formula	symmetry	case	measured	functional	result
antifluorite K2Se	-	(111)-oriented surface, 4.3 Å thick film	-	HSE06@PBE	ionisation energy 3.91 eV
tetragonal FeNi4	I4/m	point defect Fe_Ni[0], cell size N_atoms = 30	-	GGA-PBE	average displacement of first-nearest-neighbor atoms away from the defect site 0.004 Å; largest displacement magnitude among host-lattice atoms 0.053 Å
PbSnTe2	R-3m	(11-20) surface, 4.5 Å film	-	GGA-PBEsol	calculated E_g^dir 0.909 eV
tetragonal Si2GeC	P-4m2	-	-	GGA-PBE	density of states N(E) averaged over approximately E_F ± 0.4 eV 0.193 states/eV per atom
GeSi3	P2/m	-	-	GGA-PBEsol	shortest distance between non-H atoms 2.328 Å
cuprite Cu2O	-	(111)-oriented surface, 9.9 Å thick film	Cu2O (Pn-3m): electron affinity 3.1 eV (approximate value)	GGA-PBE	EA 4.30 eV
trigonal CdZnSeTe	P3m1	(11-20)-oriented surface, 6.5 Å thick film	-	GGA-PBE	ionisation energy 5.58 eV
matlockite-type BaFI	P4/nmm	(100)-oriented surface, 9.2 Å thick film	-	PET-MAD-S 1.6 (machine-learned potential)	surface energy 0.39 J/m²
triclinic TiSnSe4O12	P-1	-	-	GGA-PBE	m_h* (harmonic average over directions) 2.346 mₑ
wurtzite CdTe	P63mc	(10-10)-oriented surface, 15.8 Å thick film	CdTe (P63mc): band gap 1.47 eV (film, UV-Vis absorption)	MS2	calculated E_g^dir 1.381 eV
zinc-blende CdS	-	-	volume 24.81 Å³/atom (diffraction)	Stillinger-Weber (force field)	cell volume per atom 24.8 Å3/atom
trigonal TiSiO4	P321	point defect Ag_Si, 1/6 substitution	-	HSE	calculated largest gap near E_F 3.240 eV; calculated HOMO-LUMO gap 1.835 eV; net magnetic moment of the simulation cell (spin only) 3 μ_B; largest atomic spin magnetic moment 0.817 μ_B